Calculated properties

- NiO₂ (nickel dioxide) (P6₃mc), +1.5% equibiaxial strain in (0001), other strain components zero: vdW-DF-cx (remark: doubtful: it relaxed to a cell whose proportions differ from the given one's by over 8%; without LO-TO splitting) highest Γ-point phonon frequency 638 cm-1
- β-tellurium trioxide, (0001) in-plane biaxial strain of -1%: PBEsol atomic volume 11.5 Å^3/atom [expt.: unstrained TeO3 (R-3c): volume = 11.35 Å³/atom (diffraction)]